Calculated properties

Mg<sub>3</sub>N<sub>2</sub> (No. 224) / HSE06 / calculated band gap 2.21 eV [experiment: Mg3N2 (Ia-3): band gap = 2.8 eV]
GaNd<sub>2</sub>Se (No. 63) / HSE06 (remark: 4f levels left out) / calculated band gap 0.00 eV
Li<sub>3</sub>As (No. 194) / HSE06 / calculated band gap 1.16 eV
PbCa<sub>3</sub>Se<sub>4</sub> (No. 47) / HSE06 / calculated band gap 2.41 eV
kesterite Ag2ZnGeS4 (I-4) / r2SCAN / calculated band gap 1.43 eV [experiment: Ag2ZnGeS4 (phase not stated): band gap = 2.5 eV (powder)]
NbCu<sub>3</sub>Te<sub>3</sub>S (No. 160) / HSE06 / calculated band gap 1.49 eV
Si2BP (I-42d) / DD-RSH-CAM / calculated band gap 0.91 eV
ordered ZnTe<sub>0.875</sub>S<sub>0.125</sub> (No. 216) / HSE06 / calculated band gap 1.68 eV
Fe<sub>4</sub>Cu<sub>3</sub>SmO<sub>12</sub> (No. 204) / r²SCAN+U (remark: 4f levels left out) / calculated band gap 0.99 eV
AlLa<sub>3</sub>Se<sub>6</sub> (No. 36) / r²SCANh / calculated band gap 2.76 eV
MoTa<sub>12</sub>O<sub>33</sub> (No. 5) / HSE06 / calculated band gap 3.71 eV
Ga<sub>2</sub>PbO<sub>4</sub> (No. 40) / r²SCANh / calculated band gap 4.74 eV
2H-SiC (No. 186) / DD-RSH-CAM / calculated band gap 3.44 eV [experiment: band gap = 3.3 eV (2H, 298 K, indirect, approximate)]
Cd<sub>2</sub>SbAs<sub>2</sub>I (No. 15) / HSE06 / calculated band gap 1.73 eV
WSeS (No. 164) / r²SCAN+D4 / calculated band gap 1.03 eV [experiment: WSeS (P3m1): optical gap = 1.9 eV (film, 1 layer, 0 K, photoluminescence)]
ThB<sub>12</sub> (No. 225) / r2SCAN / calculated band gap 0.00 eV